{"compound": "gamma-Nb4N3", "method": "DFT-PBEsol", "a-axis lattice constant [angstrom]": 4.359, "length of lattice vector c [angstrom]": 8.581, "ρ [g/cm^3]": 8.426, "mean distance to the closest neighbouring atom [angstrom]": 2.155, "measured": "a = 4.386, c = 8.683 Å (γ); NbN0.75 (alloy, tetragonal, I4/mmm): density 8.32 g/cm³ (300 K, 42.9 at.% N)"}
{"compound": "AuCuSn8", "space_group": "C222", "system": "-0.5% biaxial strain in the (001) plane", "method": "DFT-PBE", "a-axis lattice constant [angstrom]": 6.613, "b lattice parameter [angstrom]": 11.65, "length of lattice vector c [angstrom]": 6.553, "ρ [g/cm^3]": 7.963, "mean distance to the closest neighbouring atom [angstrom]": 2.815, "shortest center-to-vertex distance in the Au coordination polyhedron [angstrom]": 2.904}
{"compound": "orthorhombic TiRuO4", "space_group": "No. 31", "method": "DFT-PBEsol", "a-axis lattice constant [angstrom]": 3.010, "b lattice parameter [angstrom]": 9.060, "length of lattice vector c [angstrom]": 4.563, "ρ [g/cm^3]": 5.684, "mean distance to the closest neighbouring atom [angstrom]": 1.942, "shortest center-to-vertex distance in the O coordination polyhedron [angstrom]": 1.906}
{"compound": "PtNiSi2", "space_group": "Pmn21", "system": "-3% biaxial strain in the (001) plane", "method": "DFT-PBE", "a-axis lattice constant [angstrom]": 3.400, "b lattice parameter [angstrom]": 5.248, "length of lattice vector c [angstrom]": 6.044, "ρ [g/cm^3]": 9.546, "mean distance to the closest neighbouring atom [angstrom]": 2.354, "shortest center-to-vertex distance in the Pt coordination polyhedron [angstrom]": 2.343}
{"compound": "PbAl2TiO6", "space_group": "P4/mmm", "system": "at 5 GPa", "method": "DFT-PBE", "a-axis lattice constant [angstrom]": 3.679, "length of lattice vector c [angstrom]": 7.395, "ρ [g/cm^3]": 6.719, "mean distance to the closest neighbouring atom [angstrom]": 1.971, "shortest center-to-vertex distance in the Pb coordination polyhedron [angstrom]": 2.601, "maximum distance from Pb to its first-shell neighbors [angstrom]": 2.813}
{"compound": "monoclinic ordered In0.8Al0.2As", "space_group": "No. 8", "system": "uniaxial [010] strain of +3%", "method": "DFT-PBEsol", "a-axis lattice constant [angstrom]": 14.03, "b lattice parameter [angstrom]": 4.377, "length of lattice vector c [angstrom]": 10.34, "ρ [g/cm^3]": 5.220, "mean distance to the closest neighbouring atom [angstrom]": 2.571, "shortest center-to-vertex distance in the In coordination polyhedron [angstrom]": 2.628}
{"compound": "orthorhombic MnCoPdNi", "space_group": "No. 25", "system": "biaxial ε∥ = -1%, (001) plane", "method": "DFT-PBE", "a-axis lattice constant [angstrom]": 2.655, "b lattice parameter [angstrom]": 3.570, "length of lattice vector c [angstrom]": 5.348, "ρ [g/cm^3]": 9.139, "mean distance to the closest neighbouring atom [angstrom]": 2.501, "shortest center-to-vertex distance in the Pd coordination polyhedron [angstrom]": 2.589}
{"compound": "rhombohedral Nb4MoCN4", "space_group": "No. 160", "system": "pressurized to 7.5 GPa", "method": "DFT-r2SCAN", "a-axis lattice constant [angstrom]": 3.111, "length of lattice vector c [angstrom]": 37.59, "ρ [g/cm^3]": 8.471, "mean distance to the closest neighbouring atom [angstrom]": 2.170, "average nearest-neighbor distance at the 6-coordinate Mo site [angstrom]": 2.173}
{"compound": "CaCO3", "space_group": "Pnma", "system": "+2.4% biaxial strain in the (001) plane", "method": "DFT-r2SCAN", "a-axis lattice constant [angstrom]": 6.760, "b lattice parameter [angstrom]": 8.721, "length of lattice vector c [angstrom]": 4.274, "ρ [g/cm^3]": 2.638, "mean distance to the closest neighbouring atom [angstrom]": 1.508, "shortest center-to-vertex distance in the O coordination polyhedron [angstrom]": 1.282, "measured": "CaCO3 (Pnma): a = 7.15, b = 8.48, c = 4.13 Å (diffraction, on the paper's own axes); unstrained CaCO3 (aragonite, Pnma): density 2.93 g/cm³ (mineral specific gravity)"}
{"compound": "hexagonal InVP2Br2", "space_group": "No. 187", "system": "uniaxial [1-100] strain of -1%", "method": "PBE+D3(BJ)", "a-axis lattice constant [angstrom]": 3.644, "length of lattice vector c [angstrom]": 11.76, "ρ [g/cm^3]": 4.720, "mean distance to the closest neighbouring atom [angstrom]": 2.599, "shortest center-to-vertex distance in the V coordination polyhedron [angstrom]": 2.386, "maximum distance from V to its first-shell neighbors [angstrom]": 2.392}
{"compound": "HfTiSe4", "space_group": "P-3m1", "system": "+3% uniaxial strain along [11-20]", "method": "r2SCAN+D3(BJ)", "a-axis lattice constant [angstrom]": 3.664, "length of lattice vector c [angstrom]": 12.13, "ρ [g/cm^3]": 6.278, "mean distance to the closest neighbouring atom [angstrom]": 2.599, "shortest center-to-vertex distance in the Se coordination polyhedron [angstrom]": 2.562, "maximum distance from Se to its first-shell neighbors [angstrom]": 2.660}
{"compound": "tetragonal YCo9Al2", "space_group": "No. 141", "method": "DFT-PBE", "a-axis lattice constant [angstrom]": 9.743, "length of lattice vector c [angstrom]": 6.421}